Formula; Space group; Case; Theory; Result; lab value
tetragonal MgZnO2; P4/nmm; (100) facet, 6.0 Å thick layer; HSE06 hybrid DFT; computed band-gap energy 2.39 eV; MgZnO2 (alloy, P63mc): band gap 4.5 eV (film)
hexagonal Nb2PdAl3; P63/mmc; hafnium dopant on a niobium site, substituted fraction x = 1/12; GGA-PBEsol; near-Fermi-level density of states (DOS, window half-width ≈ 0.4 eV) 0.490 states/eV per atom; -
hexagonal CaAuSb; P63mc; (10-10) facet, 12.1 Å thick layer; SG4; CBM depth below vacuum 3.79 eV; -
AgCu3In; P-1; (001) surface, 18.2 Å film; HSEsol; E_vac − E_F 4.40 eV; -
Y6AgAuZn4; I4/mmm; -; PET-MAD-S 1.6 (machine-learned potential); formation energy from the elements -0.48 eV per atom; -
Y3LuSi4; Cm; -; PET-OMat-S (machine-learned potential); compression modulus 88 GPa; -
tetragonal ZrCoSi; P4/nmm; (100) facet, 9.3 Å thick layer; v2-sregTM; computed band-gap energy 0.00 eV; -
orthorhombic Fe3AuO; Cmcm; boron dopant on an oxygen site, substituted fraction x = 1/6; r2SCAN+rVV10; "near-Fermi-level density of states (DOS, window half-width ≈ 0.4 eV) 0.491 states/eV per atom; spin polarization P close to the Fermi level -52.83 %; total spin magnetic moment of the cell 55.96 Bohr magnetons; maximum spin magnetic moment on a single atom 3.260 Bohr magnetons"; -